compound  symmetry  system  method  remark  result  lab value
Hf₃ZrO₈  I4̄2m, tetragonal  in the unit cell of Hf₃TiO₈  GGA-PBE  -  conduction-band effective mass 0.90 m₀  -
CsCrP2Te7  C2  +2% uniaxial strain along [100]  GGA-PBE  -  maximum distance from Cr to its first-shell neighbors 2.762 angstrom; mean transverse normal strain -0.716 %  -
Sn₃SiC₄  P4̄3m, cubic  chemically ordered, P4̄3m  GGA-PBE  -  V/N 14.7 Å³ per atom  -
ZrO₂  P4₂/nmc, tetragonal  -1.5% equibiaxial strain in (001), other strain components zero  HSE06@PBE  -  theoretical smallest valence-to-conduction band gap at the same k-point 6.292 eV  ZrO2 (tetragonal, P42/nmc): smallest direct gap 5.87 eV (film, nanostructure, 5 nm layers in Al2O3 nanolaminate, Al2O3 absorption subtracted, optical transmission and reflection)
WC₃O₈  C2, monoclinic  under 4 GPa pressure  GGA-PBE  -  theoretical bandgap energy 0.00 eV  -
rock-salt SnAs  -  -  GGA-PBEsol  -  V/N 24.0 Å³ per atom  -
PbBeSSe  R3m  -  GGA-PBEsol  -  V/N 24.1 Å³ per atom  -
LiAgAu₂I₈  P1̄, triclinic  -  SevenNet-0+D3(BJ) (machine-learned potential)  without LO-TO splitting  ω_max(Γ) 213 1/cm  -
Sn₂Si₄C₃Ge₃  Cm, monoclinic  biaxially strained by -1.2% in the (010) plane  r²SCAN  -  density of states within about 0.4 eV of the Fermi energy 0.108 states/eV per atom; E(ε) − E(0) 4.027 meV atom⁻¹; mean biaxial stress (tension positive) -3.199 GPa  -
Pb3Ti2SnO9  Cm  -3% uniaxial strain along [001], other dimensions held  BLYP  -  E(ε) − E(0) 5.737 meV atom⁻¹; uniaxial stress (+ tensile, − compressive) -4.087 GPa  -
Cu  Fm-3m  -  EAM (force field)  -  isotropic shear modulus μ (Hill approximation) 47.97 GPa; Hill-averaged Young's modulus 129.0 GPa; C11 170.0 GPa; C12 121.8 GPa; C44 75.82 GPa  shear modulus 46 GPa (99.90% pure), Young's modulus 120 GPa (293 K, soft), C11 166.1 GPa (fcc, single crystal, 298 K), C12 121.4 GPa (cubic, single crystal, 298 K), C44 75.7 GPa (single crystal, 298 K)
wurtzite GaP  -  -  PBE+D3(BJ)  -  V/N 20.2 Å³ per atom  GaP (F-43m): volume 20.24 Å³/atom (diffraction)
TiMoN₂  R3̄m, rhombohedral  -  GGA-PBE  -  a 3.008 angstrom; c-axis length 15.09 angstrom; density 7.240 g/cm³; mean nearest-neighbour (NN) spacing 2.123 angstrom; shortest Ti–neighbor distance in the first coordination shell 2.101 angstrom; maximum distance from Ti to its first-shell neighbors 2.101 angstrom  -
SnSiO₄  Cmmm, orthorhombic  biaxially strained by -1% in the (001) plane  LDA  -  theoretical bandgap energy 2.66 eV  -
Mg₂HgS₂Se  P3m1, trigonal  -  MACE-MPA-0 (machine-learned potential)  -  compression modulus 49 GPa  -
Hg₃S₂Se  C2, monoclinic  -  MACE-MPA-0+D3(BJ) (machine-learned potential)  -  frequency of the lowest Γ-point optical mode (negative values denote imaginary frequencies) 30.62 1/cm  -
CdZnO2  R3m  -  r²SCAN  -  V/N 13.9 Å³ per atom  -
Zr₂GeSi₃  C2, monoclinic  -  MS2  -  density of states within about 0.2 eV of the Fermi energy 0.321 states/eV per atom  -
MnFeCoPd  Amm2, orthorhombic  biaxially strained by +3% in the (001) plane  GGA-PBEsol  -  density of states within about 0.2 eV of the Fermi energy 0.848 states/eV per atom; DOS spin polarization near EF -60.66 %; max. atomic spin moment ms 3.718 μB  -
B2 CoAl  -  +1% [111] uniaxial strain  EAM (force field)  -  frequency of the lowest Γ-point optical mode (negative values denote imaginary frequencies) 352.6 1/cm  -
MnCd  Pm3̄m, cubic  -  LDA  -  density of states within about 0.4 eV of the Fermi energy 0.716 states/eV per atom; max. atomic spin moment ms 3.669 μB  -
trigonal Te  P3221  at 1 GPa  PBE+D4  -  V/N 31.8 Å³ per atom  Te (P3121) at ambient pressure: volume 33.99 Å³/atom (diffraction)
cubic LaAlO3  Pm-3m  +2% biaxial strain in the (111) plane, other dimensions held  PET-OMat-S (machine-learned potential)  -  frequency of the lowest Γ-point optical mode (negative values denote imaginary frequencies) 92.25 1/cm  -
WPtSe₄  P3m1, trigonal  -  r²SCAN+rVV10  -  a 3.543 angstrom; c-axis length 11.99 angstrom; density 8.854 g/cm³; mean nearest-neighbour (NN) spacing 2.526 angstrom  -